Computed values

TiIrCoGe [I-4m2] by r²SCAN+rVV10 => computed bandgap energy 0.00 eV
RbAgTe [P4/nmm] by TPSSh => computed bandgap energy 1.53 eV
Ga4NAs3 [Amm2] by HSE06 => computed bandgap energy 0.00 eV
zinc-blende SiGe by GLLB-SC => computed bandgap energy 0.95 eV [experiment: Si0.5Ge0.5 (alloy, amorphous): optical gap = 1.43 eV (film, hydrogenated a-Si,Ge:H, about 50 at.% Ge, magnetron sputtered, Tauc plot)]
KLi2As [R-3m] by PBEsol => computed bandgap energy 0.43 eV
CuHgInTe3 [Cm] by B3PW91 => computed bandgap energy 0.74 eV
MgSnO3 (magnesium metastannate) [R-3c] by QSGW => computed bandgap energy 5.31 eV [experiment: MgSnO3 (phase not stated): optical gap = 3.38 eV (film, direct allowed, spray-deposited from 1:1 Mg:Sn solution, annealed at 500 C, Tauc plot)]
Mn2Co3RuSn2 [Fmmm] by PBEsol => computed bandgap energy 0.00 eV
In4BSb5 [Imm2], +0.5% biaxial strain in the (001) plane by r2SCAN => computed bandgap energy 0.00 eV
TeO3 (tellurium(VI) oxide) [Pnnm] by r²SCAN+D3(BJ) => computed bandgap energy 1.52 eV [experiment: TeO3 (VF3-type rhombohedral (phase I, beta-TeO3), R-3c): band gap = 3.25 eV (powder)]
Cu3PS4 [Pmn21], -1.5% biaxial strain in the (010) plane, other dimensions held by r2SCAN => computed bandgap energy 1.46 eV
RbKO [F-43m] by HSE06 => computed bandgap energy 2.82 eV
Ti4GaGeN2 [P-6m2] by r²SCAN+D3(BJ)-ATM => computed bandgap energy 0.00 eV
Ga5AlP4Sb2 [Pmm2], (001) biaxial strain, ε = -0.75% by r²SCAN+D3(BJ) => computed bandgap energy 0.70 eV
LuScV2O8 [I-4] by HSE06 => computed bandgap energy 4.17 eV
Mg3CdTe4 [P-43m] by DD-r²SCANH => computed bandgap energy 3.19 eV [experiment: Mg3CdTe4 (alloy, F-43m): band gap = 2.8 eV (film)]
fluorite-type lanthanum dihydride [Fm-3m], (110) biaxial strain, ε = +1% by r2SCAN => computed bandgap energy 0.00 eV [experiment: unstrained LaH2 (Fm-3m): band gap = 0 eV (a metal, no gap)]
Zn5HgO6 [C2/m] by r2SCAN => computed bandgap energy 0.20 eV
SrMg2Al2 [I4/mmm] by HSE06 => computed bandgap energy 0.00 eV
InAl3As4 [P-43m] by LDA => computed bandgap energy 1.14 eV
BaCuAgSnS3Se [P1] by evGW@r²SCAN => computed bandgap energy 2.07 eV
Ti4MoCu3 [P4/mmm] by HSE06 => computed bandgap energy 0.00 eV
Ti2ZnN [R-3m] by PBEsol => computed bandgap energy 0.00 eV
InGaAs2O8 [C2] by r²SCAN+D3(BJ)-ATM => computed bandgap energy 3.56 eV
BaGaAl [P4/nmm] by HSE06 => computed bandgap energy 0.00 eV
NaCd2ScSe3S [Cm] by r²SCAN+rVV10 => computed bandgap energy 2.12 eV
BaB2PbO6 [R-3], (10-10) biaxial strain, ε = +3% by HSE06 => computed bandgap energy 3.24 eV
TaHfInC [P-6m2], at the lattice parameters of TaNbInC by HSE06 => computed bandgap energy 0.00 eV
Tl3TeBr [C2/m], +3% biaxial strain in the (100) plane, other dimensions held by r2SCAN => computed bandgap energy 0.72 eV
rock-salt tin monoarsenide [Fm-3m], under 3 GPa by PBEsol+SOC => computed bandgap energy 0.00 eV
ZrAs (zirconium monoarsenide) [P63/mmc], atoms initially in the NiAs-type arrangement by HSE06 => computed bandgap energy 0.00 eV
HfTeH2 [R3m] by HSE06 => computed bandgap energy 0.79 eV